zirconium rhenium silicide (ZrReSi) in P-62m, No. 189
functional: PBE
atomic volume: 16 Å3/atom

EuNiSi3 in I4mm
functional: PBE
atomic volume: 16 Å3/atom

Fr2KYCl6 in I4/m
functional: r²SCAN+rVV10
atomic volume: 34 Å3/atom

C49 zirconium disilicide
functional: r2SCAN
atomic volume: 17 Å3/atom
experiment: volume 16.79 Å³/atom (diffraction)

CrNiSi in Pnma
functional: r2SCAN
atomic volume: 12 Å3/atom

strontium manganese iron oxide (Sr2MnFeO6) in Fm-3m, No. 225
functional: r²SCAN+U
atomic volume: 11 Å3/atom

Y2Ti2O5Se2 in I4/mmm
functional: r2SCAN
atomic volume: 16 Å3/atom

Cs2Cu4ClF11 in P21, No. 4
functional: r2SCAN
atomic volume: 16 Å3/atom

U3IrHg5 in P-62m
functional: PBE
atomic volume: 23 Å3/atom

Co-Ni-Be compound CoNi3Be4 in P4/mmm, No. 123
functional: PBE
atomic volume: 9 Å3/atom

barium zirconium selenide (BaZrSe3) in Cmcm, No. 63
functional: r²SCAN+rVV10
atomic volume: 27 Å3/atom

scandium magnesium hydride (ScMgH5) in P4/mmm, No. 123
functional: r2SCAN
atomic volume: 7 Å3/atom

Ca5SbAs2 in I4/mcm, No. 140
functional: PBE
atomic volume: 28 Å3/atom

niobium manganese silicide (NbMnSi) in P-62m, No. 189
functional: r2SCAN
atomic volume: 14 Å3/atom
experiment: volume 14.07 Å³/atom (diffraction)

cesium osmium phosphide (CsOs2P2) in I4/mmm, No. 139
functional: r2SCAN
atomic volume: 23 Å3/atom

sodium manganese nickel hydride (Na2MnNiH6) in P4/mbm, No. 127
functional: r2SCAN
atomic volume: 9 Å3/atom

titanium manganese germanide (TiMn2Ge2) in I4/mmm, No. 139
functional: PBE
atomic volume: 15 Å3/atom

Pb2OF2 in Pnma, No. 62
functional: r²SCAN+rVV10
atomic volume: 18 Å3/atom
experiment: Pb2OF2 (P42/nmc): volume 19.02 Å³/atom (diffraction)

Rb-Hg compound RbHg3 in P63/mmc, No. 194
functional: r2SCAN
atomic volume: 33 Å3/atom

mercury manganese sulfide (Hg4MnS5) in R3m, No. 160
functional: r²SCAN+rVV10
atomic volume: 25 Å3/atom

Ba(OH)2·H2O in Cm
functional: r²SCAN+rVV10
atomic volume: 10 Å3/atom

CsCuHfTe2Se in Cmcm
functional: r2SCAN
atomic volume: 30 Å3/atom

Tl4TeO5 in P1, No. 1
functional: r²SCAN+rVV10
atomic volume: 18 Å3/atom

cesium iron oxide (CsFeO2) in I-42d, No. 122
functional: PBE
atomic volume: 19 Å3/atom

uranium aluminum silicide (UAlSi) in P63/mmc, No. 194
functional: r2SCAN
atomic volume: 20 Å3/atom

yttrium oxide carbodiimide (Y2O2(CN2)) in P63/mmc, No. 194
functional: PBE
atomic volume: 14 Å3/atom

CmWO3N in Cc, No. 9
functional: r²SCAN+rVV10
atomic volume: 13 Å3/atom

cobalt manganese tungsten oxide (Co3Mn3W2O12) in P1, No. 1
functional: r²SCAN+U
atomic volume: 11 Å3/atom

calcium cobalt vanadium oxide (Ca2CoVO5) in Ima2, No. 46
functional: r²SCAN+U
atomic volume: 12 Å3/atom

manganese tantalum nitride (MnTa3N4) in P2/c, No. 13
functional: r2SCAN
atomic volume: 11 Å3/atom

potassium copper scandium selenide (KCuScSe3) in Cmcm, No. 63
functional: r2SCAN
atomic volume: 24 Å3/atom

wurtzite MnO in P63mc
functional: r²SCAN+U
atomic volume: 13 Å3/atom
experiment: volume 13.26 Å³/atom (diffraction)